First-principles data

With rev-vdW-DF2, we obtain for ordered Mg0.5Hg0.5O (space group R-3m) (ε_[0001] = +1.2%, uniaxial) a cell volume per atom of 13.6 A^3/atom. Calculations on In4AlSb3P2 (space group Cm) (+0.5% biaxial strain in the (001) plane) with PET-OMAD-S (machine-learned potential) yield a cell volume per atom of 29.5 A^3/atom. Calculations on Br1 Cs1 O6 Pd1 (space group P312) with LDA yield a cell volume per atom of 15.6 A^3/atom. With LDA, we obtain for Pb1 Si7 (space group Cmm2) a cell volume per atom of 23.2 A^3/atom. With r²SCAN+D3(BJ), we obtain for Sn1 Ta1 Te6 Zr1 (space group P3m1) a cell volume per atom of 30.2 A^3/atom. With optB86b-vdW, we obtain for Ge1 Hf1 Pd1 (space group P63mc) a cell volume per atom of 17.4 A^3/atom. With r2SCAN, we obtain for Ni2 O8 V2 Zn1 (space group Cmce) a cell volume per atom of 10.7 A^3/atom. With OFR2, we obtain for SrRh2As2 (space group I4/mmm) (+3.6% uniaxial strain along [001]) a cell volume per atom of 19.8 A^3/atom. Calculations on tetradymite-type Bi2Te2Se (space group R-3m) with PET-OMat-S+D3(BJ) (machine-learned potential) yield a cell volume per atom of 31.6 A^3/atom. With r2SCAN, we obtain for Ag1 Au1 O4 Sr2 (space group C2/m) (+1% biaxial strain parallel to (100)) a cell volume per atom of 15.8 A^3/atom. Calculations on Ag3 Bi1 K3 P1 (space group R3m) with PBEsol yield a cell volume per atom of 28.4 A^3/atom. Calculations on Cu1 Ga1 I4 (space group I-4) with PBEsol+D3(BJ) (remark: doubtful: it relaxed to a cell whose proportions differ from the given one's by over 8%) yield a cell volume per atom of 32.2 A^3/atom. Experimentally, it has a volume of 35.91 Å³/atom (diffraction).